orthorhombic Pd-Pt-Ni compound PdPtNi2 (Pmm2, No. 25) by EAM (force field) (remark: without LO-TO splitting) -> highest-frequency Γ mode without LO–TO splitting 257 cm⁻¹
ZnS (P63mc), +1.6% biaxial strain in the (0001) plane by PBEsol -> electron band mass 0.16 m_e [experiment: unstrained ZnS (F-43m): electron mass = 0.2 m_e (infrared cyclotron resonance in pulsed fields)]
tetragonal cadmium tin oxide CdSnO2 (P4/nmm, No. 129) by rVV10 -> m_h* (harmonic average over directions) 0.871 m_e
monoclinic calcium zinc oxide CaZn3O4 (Pm, No. 6) by revPBE+D3(BJ) -> m_h* (harmonic average over directions) 0.772 m_e
tetragonal yttrium rhodium silicide YRh2Si2 (I4/mmm, No. 139) by PET-MAD-S 1.6 (machine-learned potential) -> cell volume per atom 16.2 Å3/atom
cubic Mg-Bi compound Mg3Bi (Pm-3m, No. 221) by r2SCAN -> ΔH_f -0.11 eV per atom
cubic Mn3AsC (Pm-3m, No. 221) by LDA (remark: not the ground state) -> mean density of states in a window of roughly ±0.2 eV centred on E_F 0.990 states/eV per atom, spin polarisation in the vicinity of the Fermi level 32.82 %, highest spin magnetic moment among all atomic sites 1.297 μB
tetragonal W-Ta compound W4Ta3 (I4mm, No. 107) by vdW-DF-cx -> mean density of states in a window of roughly ±0.2 eV centred on E_F 0.753 states/eV per atom
scheelite-type KTcO4 (I41/a), at 3 GPa by PBE -> lowest zone-center optical phonon frequency (negative if imaginary) 73.63 cm⁻¹
Th2Al (I4/mcm) by SevenNet-l3i5 (machine-learned potential) -> lowest zone-center optical phonon frequency (negative if imaginary) 46.30 cm⁻¹
monoclinic ordered Sn0.6Si0.4 (Cm, No. 8), ε_biax = -3% in the (001) plane by SevenNet-0 (machine-learned potential) -> E_strain 9.777 meV/atom, direction-averaged in-plane stress σ_ip (positive for tension) -1.722 GPa
orthorhombic ruthenium oxide Ru3O8 (Cmmm, No. 65) by PBE -> ΔH_f -0.76 eV per atom
O3-NaCrO2 (R-3m, No. 166) by r2SCAN (remark: not the ground state) -> ΔH_f -2.28 eV per atom [experiment: formation enthalpy = -876.5 kJ/mol (298 K, Kubaschewski's thermochemical tables)]
tetragonal tantalum vanadium sulfide TaVS5 (I4mm, No. 107), under an applied pressure of 3 GPa by PBEsol -> cell volume per atom 29.3 Å3/atom
tetragonal lithium germanide Li3Ge2 (P4/mbm, No. 127) by PET-OMat-S (machine-learned potential) -> bulk elastic modulus 34 GPa
orthorhombic InAlPAs (Pmm2, No. 25), ε_biax = -1.5% in the (001) plane by SevenNet-l3i5 (machine-learned potential) -> cell volume per atom 24.5 Å3/atom
NbMoS4 (P-6m2), on the lattice of NbMoSe4 by rVV10 -> mean density of states in a window of roughly ±0.2 eV centred on E_F 0.529 states/eV per atom
Zn6HgTe7 (R3m) by Stillinger-Weber (force field) (remark: without LO-TO splitting) -> highest-frequency Γ mode without LO–TO splitting 277 cm⁻¹
orthorhombic barium aluminum arsenide Ba3AlAs3 (Cmce, No. 64), ε_biax = +4.5% in the (001) plane by PBEsol (remark: doubtful) -> E_strain 29.50 meV/atom
hexagonal tantalum vanadium phosphide Ta2VP3 (P-6, No. 174) by PBEsol -> ΔH_f -0.35 eV per atom
monoclinic PbGe3Te4 (Cm, No. 8) by PBE (remark: doubtful: it includes the strain energy of another functional's geometry) -> ΔH_f -0.14 eV per atom
monoclinic TiGe3O8 (C2/m, No. 12) by PBE -> cell volume per atom 10.0 Å3/atom
trigonal Ti2HfCN2 (P3m1, No. 156) by RPBE -> mean density of states in a window of roughly ±0.2 eV centred on E_F 0.376 states/eV per atom
CuAu-ordered InGaSb2 (P-4m2) by LAK -> cell volume per atom 34.1 Å3/atom
tetragonal HfGeO4 (P-4m2, No. 115) by LDA -> electron band mass 0.23 m_e
orthorhombic ordered W0.5Mo0.5N (Pmm2, No. 25) by MACE-MPA-0 (machine-learned potential) -> cell volume per atom 9.9 Å3/atom
WReS4 (P-6m2) by r2SCAN -> mean density of states in a window of roughly ±0.2 eV centred on E_F 0.581 states/eV per atom
NiRhCo2 (P3m1) by SevenNet-l3i5 (machine-learned potential) -> bulk elastic modulus 226 GPa
indium sulfide InS, two-dimensional structure, under an in-plane biaxial strain of -1% by PBE -> electron band mass 0.40 m_e
rhombohedral titanium tungsten vanadium carbide TiWVC2 (R3m, No. 160), (0001) in-plane biaxial strain of +3.6%, no out-of-plane cell relaxation by PBEsol -> mean density of states in a window of roughly ±0.2 eV centred on E_F 0.433 states/eV per atom, E_strain 48.01 meV/atom, direction-averaged in-plane stress σ_ip (positive for tension) 18.13 GPa
PI3 (P63) by LDA -> bulk elastic modulus 25 GPa
trigonal zirconium molybdenum nitride ZrMoN2 (P-3m1, No. 164), ε_biax = +1% in the (11-20) plane by PET-MAD-S 1.6 (machine-learned potential) -> cell volume per atom 11.4 Å3/atom